Simulation summary

| formula | symmetry | system | theory | remark | result | measured |
|---|---|---|---|---|---|---|
| WNbS2Te2 | P-6m2, #187 | - | GGA-PBEsol | - | DOS near EF (about ±0.2 eV) 0.655 states/eV per atom | - |
| Al4PAs2Sb | Pmm2, #25 | - | GGA-PBEsol | - | lattice parameter a 4.065 Å; b 8.149 Å; cell parameter along the c axis 5.723 Å; ρ_calc 3.596 g/cm³; nearest-neighbor distance averaged over all atoms 2.444 Å; minimum first-shell distance around Sb 2.610 Å | - |
| W2Se3S | Cm, #8 | (100) in-plane biaxial strain of -1.5% | GFN1-xTB (tight binding) | - | directionally averaged hole effective mass (harmonic mean) 0.802 m₀; E_strain 5.590 meV per atom; average in-plane stress (σxx + σyy)/2 (tensile > 0) -3.359 GPa | - |
| BaSrIn2O5 | Cc, #9 | - | r²SCAN | - | electron band mass 0.30 m₀ | - |
| TaCoGe2Si2 | R3m, #160 | - | WC | - | DOS near EF (about ±0.2 eV) 0.369 states/eV per atom | - |
| TiMoS4 | Cm, #8 | - | r2SCAN+D3(BJ) | - | calculated band gap 0.0 eV | - |
| HgZnS2 | P3m1, #156 | at 1 GPa | GLLB-SC | - | calculated direct gap Eg,dir 1.093 eV | - |
| Nb2CoNi | Pmmm, #47 | - | GGA-PBE | - | DOS near EF (about ±0.2 eV) 1.074 states/eV per atom; average band velocity magnitude at EF 3.643 10⁵ m/s | - |
| Au2In | Amm2, #38 | - | GGA-PBE | - | DOS near EF (about ±0.2 eV) 0.269 states/eV per atom | - |
| Mn2AlB2 MAB phase | Cmmm | -2.4% uniaxial strain along [100] | GGA-PBE | - | lattice parameter a 2.822 Å; b 11.22 Å; cell parameter along the c axis 2.845 Å; ρ_calc 5.842 g/cm³; nearest-neighbor distance averaged over all atoms 1.997 Å; minimum first-shell distance around B 1.733 Å | Mn2AlB2 (Cmmm): a = 2.92, b = 11.061, c = 2.896 Å (powder XRD, on the paper's own axes) |
| Sc5Al2N7 | R-3m | - | MACE-MPA-0 (machine-learned potential) | - | mean atomic volume 11 Å³ per atom | - |
| rutile TiO2 | P42/mnm | - | GGA-PBE | - | C33 471.4 GPa; C44 114.9 GPa; ν_VRH 0.276; longitudinal sound velocity vl (polycrystalline) 9.234 km/s; shear sound speed (polycrystalline) 5.133 km/s; Debye temperature from elastic wave velocities 772.8 K | C33 480 GPa (rutile, 298 K), C44 123.9 GPa (rutile, single crystal), Poisson's ratio 0.28 (rutile), longitudinal speed of sound 9.15 km/s (rutile, polycrystal), transverse speed of sound 5.14 km/s (rutile, polycrystal), Debye temperature 778 K (rutile, 295 K, calorimetric, specific heat) |
| Cd2HgZnS4 | Cm, #8 | - | MACE-MPA-0 (machine-learned potential) | - | E_f -0.5 eV per atom | - |
| Sr2BiH | P4/mmm, #123 | - | GGA-PBEsol | - | calculated band gap 0.0 eV | - |
| Hg2SeTe | R3m, #160 | uniaxial strain ∥ [0001]: +2%, transverse dimensions constant | PBE+D3 | - | E_strain 3.094 meV per atom; stress along the uniaxial loading direction (positive for tension) 1.438 GPa | - |
| TiRu2Al | P4/mmm | +1% uniaxial strain along [001] | SevenNet-0 (machine-learned potential) | without LO-TO splitting | maximum zone-center phonon frequency (no LO-TO splitting) 331 1/cm | - |
| Mo2SeTe3 | P-6m2, #187 | - | GLLB-SC | doubtful | directionally averaged hole effective mass (harmonic mean) 1.145 m₀ | - |
| Pd2AgSn2 | P3m1, #156 | - | GGA-PBEsol | - | lattice parameter a 4.431 Å; cell parameter along the c axis 5.605 Å; ρ_calc 9.725 g/cm³; nearest-neighbor distance averaged over all atoms 2.692 Å | - |
| CdHg4Te5 | I-4m2 | - | GGA-PBE | - | bulk modulus 34 GPa | - |
| GaAl3O6 | Cm | +0.8% uniaxial strain along [001] | GGA-PBEsol | - | longest Al–neighbour distance in the first coordination sphere 2.018 Å; mean lateral strain ε_lat -0.261 % | - |
| Ge5Si7 | P3m1 | - | HSE | - | calculated band gap 1.0 eV | - |
| disilicon dinitride oxide | Cmc2_1, #36 | under biaxial strain of +3% in the (010) plane, other dimensions fixed | HSE | - | calculated direct gap Eg,dir 5.824 eV | - |
| antiperovskite Sc3AlC | - | - | GGA-PBEsol | without LO-TO splitting | maximum zone-center phonon frequency (no LO-TO splitting) 461 1/cm | - |
| Ga4SbAs2P | P-42m, #111 | (001) in-plane biaxial strain of +2% | GGA-PBEsol | - | mean atomic volume 24 Å³ per atom | - |